Computed values

Compound, Symmetry, Case, Functional, Remark, Result, experiment
antifluorite CoLi6O4, -, "As(O), 1 in 16", hybrid DFT (HSE06), -, lattice parameter c 4.704 Å; average of the 7 shortest interatomic distances from the doping site 2.441 Å; relative change in volume per atom 7.235 %, -
Cu3NiCo2, P3m1, "Fe(Cu) (site 1 of 6), 16.7% Fe", DFT (r2SCAN), doubtful, lattice parameter c 25.07 Å, -
ZnTlCl3, Cc, "I(Cl) (site 2 of 3), 1 in 18", hybrid DFT (HSE06), -, lattice parameter c 7.179 Å; mean nearest-neighbor distance d_NN of the dopant site 2.575 Å; relative change in volume per atom 3.231 %, -
InZn2Mg5, Fmmm, "Cd(In), 1 in 4", DFT (r2SCAN), -, lattice parameter c 13.02 Å; average of the 10 shortest interatomic distances from the doping site 3.016 Å; relative change in volume per atom -0.430 %, -
Pd2CuSn4, C2/m, -, DFT (r2SCAN), -, lattice parameter c 9.429 Å; theoretical density 8.580 g/cm³; ⟨d_NN⟩ 2.668 Å; average distance between Pd and its 8 nearest neighbours 2.751 Å, -
ytterbium rhodium silicide (YbRh2Si2), I4/mmm, "Pd(Rh), 1 in 10", DFT (r2SCAN), doubtful, lattice parameter c 9.984 Å, -
CrF5, Pbcm, "V substituting for Cr, 1 in 4", r2SCAN+rVV10, -, lattice parameter c 5.479 Å; average of the 4 shortest interatomic distances from the doping site 1.715 Å; relative change in volume per atom 0.501 %, -
trivanadium tetrasulfide (V3S4), P63/m, "Bi(V), 1 in 12", DFT (r2SCAN), -, lattice parameter c 3.313 Å; average of the 8 shortest interatomic distances from the doping site 2.842 Å; relative change in volume per atom 8.700 %, -
Cr4MgS8, R-3m, "Fe(Cr) (site 2 of 2), 1 in 8", DFT (r2SCAN), doubtful, lattice parameter c 16.94 Å; average of the 6 shortest interatomic distances from the doping site 2.333 Å; relative change in volume per atom -0.083 %, -
MoBiF6, R-3, -, DFT (r2SCAN), -, lattice parameter c 15.50 Å, -
Zn3S2Se, P3m1, "N(S) (site 1 of 2), 25% N", DFT (PBEsol), -, lattice parameter c 9.401 Å; average of the 4 shortest interatomic distances from the doping site 2.286 Å; relative change in volume per atom -4.464 %, -
In8PAs3Sb4, Pmm2, "Cd(In) (site 5 of 8), 12.5% Cd", DFT (r2SCAN), "doubtful: the k-mesh, or the interpolation on it, may be too coarse", lattice parameter c 25.14 Å; average of the 4 shortest interatomic distances from the doping site 2.661 Å, -
germanium disulfide (GeS2), Fdd2, -, hybrid DFT (HSE06), doubtful: two programs disagree under PBEsol, lattice parameter c 8.325 Å, "a = 11.66, b = 22.34, c = 6.86 Å (diffraction, on the paper's own axes)"
K2H6PbO6, R-3, "Sn(Pb), 1 in 4", DFT (r2SCAN), doubtful, lattice parameter c 12.77 Å, -
C14 V2Zr, -, "Mo(V) (site 2 of 2), 1 in 24", DFT (r2SCAN), -, lattice parameter c 8.355 Å; average of the 6 shortest interatomic distances from the doping site 2.620 Å; relative change in volume per atom 0.559 %, -
Al3Cu2Ag3, R3m, "Hg(Al) (next to 9 Al and 3 Cu), 1 in 12", DFT (r2SCAN), doubtful: two programs disagree under PBEsol, lattice parameter c 52.55 Å, -
Sn6SiO8, I-4m2, "Te substituting for Sn, 1 in 12", hybrid DFT (HSE06), -, lattice parameter c 9.554 Å; average of the 2 shortest interatomic distances from the doping site 1.984 Å; relative change in volume per atom -0.990 %, -
In4CdSb4Se, Cm, -, DFT (PBEsol), -, lattice parameter c 18.65 Å; theoretical density 5.638 g/cm³; ⟨d_NN⟩ 2.761 Å; average distance between Cd and its 4 nearest neighbours 2.767 Å, -
InBaLiCl6, P312, "Se(Cl), 5.56% Se", DFT (r2SCAN), -, lattice parameter c 6.510 Å; average of the 2 shortest interatomic distances from the doping site 3.028 Å; relative change in volume per atom -0.543 %, -
α-quartz silica, P3221, "Sn(Si), 1 in 9", DFT (r2SCAN), -, lattice parameter c 5.481 Å; average of the 4 shortest interatomic distances from the doping site 1.920 Å; relative change in volume per atom 4.384 %, -
TaCl3Br, C2/m, -, HSE06+D3, doubtful: two programs disagree under rev-vdW-DF2, lattice parameter c 8.334 Å, -
Au5Sn, R32, "Ga substituting for Au (next to 10 Au and 2 Sn), 20% Ga", DFT (PBEsol), -, lattice parameter c 16.37 Å; average of the 12 shortest interatomic distances from the doping site 3.036 Å; relative change in volume per atom 2.673 %, -
zinc perrhenate (ZnRe2O8), P-3m1, -, r2SCAN+D3(BJ), "doubtful: the pseudopotential, basis or grid may have caused an error", lattice parameter c 6.056 Å; theoretical density 5.452 g/cm³; mean interlayer d-spacing 6.056 Å, "c = 6.159 Å (single crystal, 295 K, single-crystal X-ray diffraction); ZnRe2O8 (phase not stated): density = 5.46 g/cm³"
Al7Mg2Ba3, R-3m, "Hg(Al) (6-fold site), 1 in 28", DFT (r2SCAN), doubtful, lattice parameter c 28.56 Å, -